compound; symmetry; case; theory; remark; highest Γ-point phonon frequency [cm⁻¹]; measured
As2CaPd2; I4/mmm, #139; -1.5% (001) biaxial strain; PBEsol; without LO-TO splitting; 253; -
CdI2-type magnesium iodide; -; +0.8% (0001) biaxial strain; optB88-vdW; without LO-TO splitting; 263; -
AlInSb2; P-4m2; -0.75% uniaxial strain along [001]; PET-OMAD-S (machine-learned potential); without LO-TO splitting; 305; -
graphite (carbon); P63/mmc, #194; -; GFN1-xTB (tight binding); without LO-TO splitting; 1505; highest zone-centre phonon 1588 cm⁻¹ (graphite, E2u intralayer mode, IR active, infrared reflectance)
ordered Mg0.2Zn0.8O; R3m, #160; -; MACE-MPA-0 (machine-learned potential); without LO-TO splitting; 548; -
BaSi2; P4132; on the lattice of SrSi2; PBEsol; without LO-TO splitting; 424; BaSi2 (orthorhombic, Pnma): highest zone-centre phonon 486 cm⁻¹ (film, Raman microscopy)
B1 niobium carbide; -; -; PBE; without LO-TO splitting; 521; zone-centre TO phonon 17 THz (zone-centre optical mode, TO and LO not distinguished)
GaIn3P2Sb2; Cmm2, #35; -; r2SCAN; without LO-TO splitting; 298; -
Fe2Ni2Pd3Pt; Amm2, #38; -; PET-OMat-S (machine-learned potential); without LO-TO splitting; 229; -
SSeI4; Cmmm; at 0.5 GPa; rev-vdW-DF2; without LO-TO splitting; 266; -
In2SbBi; P4mm; at 6 GPa; vdW-DF2; without LO-TO splitting; 122; -
CdO3SZn3; Pm, #6; -0.75% (001) biaxial strain; PBEsol; without LO-TO splitting; 535; -